Computed values

- trigonal BaSrCu2As2 in No. 164: PBEsol E_f -0.8 eV/atom
- tetragonal Ir2PdIn2Ga in No. 107: PBEsol mean density of states in a window of roughly ±0.4 eV centred on E_F 0.279 states/eV per atom, VRH shear modulus G 51.39 GPa, Hill-averaged Young's modulus 141.0 GPa, frequency of the highest optical mode at Γ in the computed cell 214.7 cm⁻¹, ΔE_mix vs. P4/mmm Ir2PdGa3 and P4/mmm Ir2PdIn3 30.34 meV per atom, Poisson's ratio (Voigt–Reuss–Hill average) 0.372
- orthorhombic Mo6B3C in No. 38, -1% biaxial strain parallel to (001): SevenNet-0 (machine-learned potential) (remark: without LO-TO splitting) highest optical phonon frequency at Γ 663 cm⁻¹
- orthorhombic Ti2Ta in No. 63: r2SCAN E_f 0.1 eV/atom
- Nb2Fe in I4/mcm: HISS wavenumber of the lowest-lying optical phonon at the Brillouin zone centre (negative if imaginary) -228.8 cm⁻¹
- InGaN2 in P-4m2, +2% biaxial strain in the (100) plane: GFN1-xTB (tight binding) strain-induced change in total energy 5.699 meV per atom, ⟨σ_∥⟩ (tension positive) 3.070 GPa
- orthorhombic Nb2WCN2 in No. 38: PBEsol volume per atom 11 Å^3/atom
- monoclinic CdZn3S3Te in No. 8: r2SCANh volume per atom 23 Å^3/atom
- In4SeS3 in Cm, +1% biaxial strain in the (100) plane: vdW-DF3-opt2 calculated energy gap 0.4 eV
- anti-Ruddlesden–Popper Ca4As2O in No. 139: PBEsol (remark: without LO-TO splitting) highest optical phonon frequency at Γ 426 cm⁻¹
- trigonal SrZn2N2 in No. 164: HLE17 calculated energy gap 1.2 eV; vs observed: band gap 1.6 eV (powder)
- rhombohedral BaGeF6 in No. 148: r2SCAN ε(0) 8
- Ga5AlP4As2 in P3m1, -2% uniaxial strain along [11-20]: PET-OMat-S (machine-learned potential) strain-induced change in total energy 2.961 meV per atom, tension-positive uniaxial stress -2.146 GPa
- B3 BeS, +1.5% biaxial strain parallel to (001): PBEsol on HSE06 bands+SOC electron mobility (directional average, 300 K) 518.3 cm²/(V s), electron mobility (strain-plane average, 300 K) 642.3 cm²/(V s), cross-plane electron mobility (normal to the strained plane, 300 K) 270.2 cm²/(V s), directionally averaged hole mobility at 300 K 185.9 cm²/(V s), average hole mobility in the strained plane at 300 K 181.9 cm²/(V s), μ_h (300 K, perpendicular to the strained plane) 193.9 cm²/(V s)
- orthorhombic MgScCu2Ag2 in No. 44: HSE06 mean density of states in a window of roughly ±0.4 eV centred on E_F 0.421 states/eV per atom, VRH shear modulus G 43.26 GPa, Hill-averaged Young's modulus 111.6 GPa, frequency of the highest optical mode at Γ in the computed cell 264.8 cm⁻¹, ΔE_mix vs. F-43m MgScCu4 and F-43m MgScAg4 22.29 meV per atom, Poisson's ratio (Voigt–Reuss–Hill average) 0.289
- tetragonal RbBaAs in No. 129: PBEsol (remark: without LO-TO splitting) highest optical phonon frequency at Γ 120 cm⁻¹
- tetragonal Tl2PtBr5F in No. 107: SevenNet-0 (machine-learned potential) wavenumber of the lowest-lying optical phonon at the Brillouin zone centre (negative if imaginary) -25.32 cm⁻¹
- triclinic I8BrCl3 in No. 1, -1.5% biaxial strain parallel to (100): r2SCAN+D3(BJ) volume per atom 40 Å^3/atom
- TiTa2Nb3 in P4/mmm, -1.5% uniaxial strain along [110]: PBEsol volume per atom 17 Å^3/atom
- Sc2SnO5 in Cmc21: r2SCAN+rVV10 volume per atom 12 Å^3/atom
- tetragonal YCoNiB2 in No. 119: HSE06 volume per atom 12 Å^3/atom
- tetragonal Ba3PtO4 in No. 139: HISS volume per atom 18 Å^3/atom
- Mg4PdAl in I422: HSE06 (remark: without LO-TO splitting) highest optical phonon frequency at Γ 324 cm⁻¹
- rhombohedral Ti2InN in No. 160: r2SCAN ab-plane ρ × λ 14.76 10⁻¹⁶ Ω m², ρλ along the c-axis 19.59 10⁻¹⁶ Ω m², energy difference ΔE with respect to the P63/mmc phase 25.05 meV per atom